Calculated properties

| Formula | Space group | System | Theory | Result | measured |
|---|---|---|---|---|---|
| MnP-type platinum monogermanide | - | - | DFT (r2SCAN) | lattice constant a 5.769 Å; lattice constant b 3.710 Å; lattice constant c 6.137 Å; density 13.54 g/cm³; mean distance to the nearest neighbour 2.481 Å; mean distance from Pt to its 10 nearest neighbours 2.751 Å | a = 5.719, b = 3.697, c = 6.084 Å (diffraction, on the paper's own axes) |
| Sc2Hf3N4 | P-3m1 | - | DFT-PBEsol | elastic constant C44 91.11 GPa; Poisson's ratio (Hill average) 0.262; longitudinal speed of sound in a polycrystal 6.069 km/s; transverse speed of sound in a polycrystal 3.449 km/s; elastic Debye temperature 491.5 K | - |
| Ti2WMoS2Se6 | Pmm2 | biaxial ε∥ = +2%, (010) plane | HSE06+D3(BJ) | density of states within about 0.4 eV of the Fermi level 0.276 states/eV per atom; energy relative to the unstrained cell 10.42 meV/atom; mean in-plane stress, positive in tension 4.277 GPa | - |
| In5NAs3Sb | R3m | - | hybrid DFT (HSE06) | density of states within about 0.2 eV of the Fermi level 0.072 states/eV per atom | - |